DFT results

[PET-MAD-S 1.6 (machine-learned potential)] BiS3Sb2Sc6 (C2/m, monoclinic): bulk modulus B0 = 77 GPa
[HSE06] ZnAl2Se4 (P-42m), +1.5% uniaxial strain along [110], other dimensions held (remark: doubtful: the differences between the cells may be largely numerical noise or rounding): calculated energy gap = 2.90 eV [measured: unstrained ZnAl2Se4 (I-4): band gap = 3.52 eV (13 K, optical energy gap)]
[optB86b-vdW] ordered Cd0.5Zn0.5Sn0.5Ge0.5O2 (Pm, monoclinic), +4.5% shear, axes [010] and [001]: total energy per atom referenced to zero strain = 2.379 meV/atom, shear stress τ = 1.155 GPa
[optB88-vdW] L12 MnNi3 (Pm-3m, cubic): density of states N(E) averaged over approximately EF ± 0.2 eV = 1.090 states/eV per atom, average vF = 2.460 10⁵ m/s, spin polarization P close to the Fermi level = 4.73 %, highest spin magnetic moment among all atomic sites = 3.169 μ_B [measured: ordered moment = 3.2 μB (for Mn, ordered alloy)]
[PET-OMat-S (machine-learned potential)] CSi3 (P-4m2, tetragonal), +0.8% isotropic strain within the (001) plane: mean atomic volume = 15.0 Å^3/atom
[PET-OMAD-S (machine-learned potential)] low quartz (O2Si), -1% isotropic strain within the (0001) plane: mean atomic volume = 12.7 Å^3/atom [measured: unstrained O2Si (P3121): volume = 12.58 Å³/atom (diffraction)]
[r2SCAN-L] V6IrGe (Pm-3): formation energy per atom = -0.39 eV atom⁻¹
[BEEF-vdW] AuCuPbSe4Zn (I-4, tetragonal): formation energy per atom = -0.26 eV atom⁻¹